Computed values

orthorhombic SiP2 [Pbam] was studied in r²SCAN, where its ΔEf equals -0.2 eV/atom.
Ba6Zn5Al2Si7 [P3m1] was studied in r²SCAN, where its density ρ equals 4.43 g/cm³, its energy relative to competing phases equals 40 meV per atom, its cohesive energy of the solid equals 3.38 eV/atom and its density of states at the Fermi level equals 0.30 per eV per atom.
Nb5Se4 [I4/m] was studied in r²SCAN, where its density ρ equals 7.60 g/cm³, its energy relative to competing phases equals 12 meV per atom, its cohesive energy of the solid equals 5.50 eV/atom and its density of states at the Fermi level equals 0.53 per eV per atom.
Within r²SCAN+rVV10, Eu(OH)2 [P-3m1] (remark: the magnetic order is undecided) is found to have a max. atomic moment of 6.70 μ_B, a magnetisation μ0M of 1.34 T, a magnitude of the spin polarization at the Fermi level of 93 % and an energy gain of the FM state over the most stable alternative spin configuration of 4 meV per magnetic atom.
CsMnI3 [P6_3/mmc] was studied in r²SCAN+rVV10, where its average volume per atom equals 39 Å^3/atom. In experiments on CsMnI3 (P63/mmc), the volume is 40.42 Å³/atom (diffraction).
Rb2SF6 [R3m] was studied in HSE06, where its theoretical minimum direct band gap equals 5.32 eV.
HgSc(CO3)2 [R-3] was studied in r²SCAN, where its ΔEf equals -1.8 eV/atom.
La2CuGaO6 [P21/c] was studied in r²SCAN, where its average volume per atom equals 12 Å^3/atom.
Na3P [Fm-3m] was studied in r²SCAN+rVV10, where its theoretical band gap equals 1.3 eV.
ScTi2Se4 [Cmmm] was studied in r²SCAN, where its max. atomic moment equals 1.02 μ_B, its magnetisation μ0M equals 0.00 T, its magnitude of the spin polarization at the Fermi level equals 0.0 % and its energy gain of the FM state over the most stable alternative spin configuration equals -62.9 meV per magnetic atom.
Sr2CuWO6 [I4/m] was studied in PBE, where its ΔEf equals -2.2 eV/atom.
Within HSE06, K2PtH2 [I4/mmm] is found to have a theoretical band gap of 1.8 eV.
Within r²SCAN, palmierite-type Ba3Nb2O8 is found to have a density ρ of 5.32 g/cm³, an energy relative to competing phases of 24 meV per atom and a cohesive energy of the solid of 6.37 eV/atom.
Within r²SCAN+rVV10, Cr2OCl2 [C2/m] is found to have a max. atomic moment of 3.00 μ_B, a magnetisation μ0M of 0.00 T and an energy gain of the FM state over the most stable alternative spin configuration of -175 meV per magnetic atom.
Within PBE, Sr3Al2Bi4 [C2/c] is found to have an average volume per atom of 35 Å^3/atom.
Pr8Mn7GeO24 [P-1] was studied in r²SCAN+U, where its average volume per atom equals 12 Å^3/atom.
Within HSEsol, Na2BaSbH [P4/mbm] is found to have a theoretical band gap of 0.4 eV.
SrPd2AuZn2 [Cmmm] was studied in r²SCAN, where its ΔEf equals -0.6 eV/atom.
Within HSE06, SrMg2Si2O7 [Cmcm] is found to have an average volume per atom of 13 Å^3/atom.
mcconnellite (CuCrO2) was studied in r²SCAN+rVV10, where its max. atomic moment equals 2.39 μ_B, its magnetisation μ0M equals 0.00 T and its energy gain of the FM state over the most stable alternative spin configuration equals -22 meV per magnetic atom. When it is measured, the ordered moment is 2.8 μB (single crystal, for Cr, 5 K, neutron diffraction).
Within r²SCAN+rVV10, ZrNiBeZn [F-43m] is found to have a theoretical band gap of 0.0 eV.
Within r²SCAN, FeCo2RhIr4 [I4/mmm] is found to have an average volume per atom of 13 Å^3/atom.
Within r²SCAN, GdAu2 [I4/mmm] is found to have a ΔEf of -0.9 eV/atom.
Within r²SCAN, Ba2AgNbO6 [Fm-3m] is found to have a theoretical minimum direct band gap of 0.68 eV.
Cs2PdBr5 [I4/mmm] was studied in HSEsol, where its average volume per atom equals 37 Å^3/atom.
CaHSI [P6_3mc] was studied in r²SCAN+rVV10, where its density ρ equals 3.08 g/cm³, its energy relative to competing phases equals 15 meV per atom and its cohesive energy of the solid equals 3.63 eV/atom.
BaCd2Bi2 [I4/mmm] was studied in r²SCAN, where its theoretical band gap equals 0.0 eV.
ZrNi4As2 [P4_2/mnm] was studied in r²SCAN, where its magnetic moment per atom equals 0.1 Bohr magnetons per atom.
Cr(SO4)F [C2/c] was studied in PBE, where its max. atomic moment equals 2.33 μ_B, its magnetisation μ0M equals 0.00 T and its energy gain of the FM state over the most stable alternative spin configuration equals -3.7 meV per magnetic atom.
Within PBE, Cs3Pr2Te5 [Pmm2] is found to have a density ρ of 4.84 g/cm³ and an energy relative to competing phases of 22 meV per atom.
PbPt2O4 [P-1] was studied in r²SCAN, where its ΔEf equals -0.9 eV/atom.
EuRh4SbAs2 [P4/mmm] was studied in r²SCAN, where its max. atomic moment equals 6.81 μ_B, its magnetisation μ0M equals 0.00 T, its magnitude of the spin polarization at the Fermi level equals 0.0 % and its energy gain of the FM state over the most stable alternative spin configuration equals -1 meV per magnetic atom.